Calculated properties

With DFT-LDA, we obtain for the (010) surface of indium antimonide in Pmmn (film thickness 8.8 Å) a surface energy of 0.47 J/m2.
With MACE-MPA-0 (machine-learned potential), we obtain for a neutral N monovacancy in Ga$_{4}$AsN$_{3}$ in P-43m (vs. pure elements, 32 atoms/cell) a defect formation energy of 0.47 eV.
Calculations on the (11-20) surface of LiGaAsI in R3m (film thickness 6.2 Å) with HSE06@PBE yield a calculated smallest direct gap of 1.610 eV.
With PET-OMat-S (machine-learned potential), we obtain for a neutral Te monovacancy in a sheet of molybdenum ditelluride (in the tellurium-rich limit, using a cell of 36 atoms) a defect formation energy of 2.69 eV.
Calculations on the (11-20) surface of indium aluminum zinc oxide InAlZnO$_{4}$ in R3m (film thickness 8.2 Å) with r2SCAN meta-GGA yield a calculated band gap of 2.27 eV.
With SevenNet-0 (machine-learned potential), we obtain for a neutral Ga monovacancy in gallium arsenide (in the gallium-rich limit, using a cell of 32 atoms) a defect formation energy of 1.94 eV.
With HSE06@PBE, we obtain for the (010) surface of lithium gallium aluminum oxide Li$_{2}$GaAlO$_{4}$ in C2/m (film thickness 5.7 Å) an ionization energy of 7.45 eV.
With PBE+D3(BJ), we obtain for Re3MoS5Se3 in Pm a mean distance from Mo to its 6 nearest neighbours of 2.460 Å and a mean distance from Re to its 6 nearest neighbours of 2.456 Å.
Calculations on the (010) surface of magnesium cadmium zinc sulfide MgCd$_{2}$ZnS$_{4}$ in Cm (film thickness 6.0 Å) with PBEsol+D3 yield a calculated band gap of 2.66 eV.
Calculations on a (001) film of WSi2 (about 12 Å thick, with As for the outermost Si) with r2SCAN meta-GGA yield a work function of 5.05 eV.
Calculations on a neutral Sn-on-Se antisite (site 2 of 3) in HfSnSSe$_{3}$ in P3m1 (24-atom host supercell) with PBE+D3(BJ) yield a net spin moment of the cell of 0.090 μB and a largest spin moment on one atom of 0.007 μB.
With DFT (PBE), we obtain for β-iron monoboride in Pnma a density of states within about 0.2 eV of the Fermi level of 0.760 states/eV per atom, a spin polarisation near the Fermi level of -63.33 % and a largest spin moment on one atom of 1.300 μB. Experiment gives it an ordered moment of 1.1 μB (for Fe, 4 K, magnetisation).
Calculations on the (001) surface of intermetallic GaAl$_{2}$ in Immm (film thickness 13.0 Å) with DFT (PBE) yield a density of states within about 0.2 eV of the Fermi level of 0.474 states/eV per atom.
Calculations on a Bi substitutional on S (next to 3 Sn) in hafnium tin sulfide HfSn$_{3}$S$_{8}$ in R-3m (sublattice concentration 1/32) with DFT (PBE) (remark: doubtful) yield a net spin moment of the cell of 0.470 μB and a largest spin moment on one atom of 0.026 μB.
Calculations on a Sc substitutional on Zr in barium zirconate in I4/mcm (sublattice concentration 1/6) with DFT (PBE) (remark: doubtful) yield a net spin moment of the cell of 0.321 μB and a largest spin moment on one atom of 0.029 μB.
Calculations on Ti$_{2}$Pt$_{2}$SiGe in P-4m2 with DFT (PBE) yield a volume of 17.5 Å³/atom.
With DFT (PBE), we obtain for a Zn substitutional on Pt in pyrite-type platinum dibismuthide (25% Zn substitution) a density of states within about 0.4 eV of the Fermi level of 0.510 states/eV per atom.
Calculations on a neutral As-on-Al antisite (site 3 of 3) in gallium aluminum arsenide Ga$_{5}$Al$_{3}$As$_{8}$ in P3m1 (vs. pure elements, 48 atoms/cell) with r2SCAN meta-GGA yield a defect formation energy of 2.64 eV.
Calculations on a Ge substitutional on Si (next to 2 Si, 4 Ti and 3 Zr) in zirconium titanium silicide ZrTiSi$_{2}$ in Pmn2$_{1}$ (12.5% Ge substitution) with DFT-LDA yield a density of states within about 0.4 eV of the Fermi level of 0.351 states/eV per atom.
With DFT (PBEsol), we obtain for the (001) surface of pyrite-type silicon diphosphide in Pa-3 (film thickness 11.4 Å) a work function of 5.03 eV.
With r2SCAN+SOC, we obtain for Hf substituting for Sc in C15 ScAl2 in Fd-3m (1 in 8) a density of states within about 0.4 eV of the Fermi level of 0.463 states/eV per atom.
Calculations on the (11-20) surface of intermetallic CoPdNi in P3m1 (film thickness 6.6 Å) with DFT (PBE) yield a mean distance to the nearest neighbour of 2.429 Å, a distance between the film's outermost nuclei of 5.510 Å and a shortest distance between two atoms of 2.342 Å.
With HSE06@PBE, we obtain for the (010) surface of InGaN2 in Pmc21 (17.7 Å film) a calculated smallest direct gap of 1.275 eV. When In0.5Ga0.5N (alloy, wurtzite, P63mc) is measured, the band gap is 1.75 eV (film, 295 K, optical absorption).
With DFT-LDA, we obtain for the (001) surface of B20 manganese monogermanide (film thickness 4.8 Å) a work function of 4.82 eV.